Computed values

LDA predicts that HgI [I4/mmm] has a computed band gap of 1.6 eV. Experiment gives it a band gap of 2.37 eV (at 300 K, by optical absorption, on a single crystal).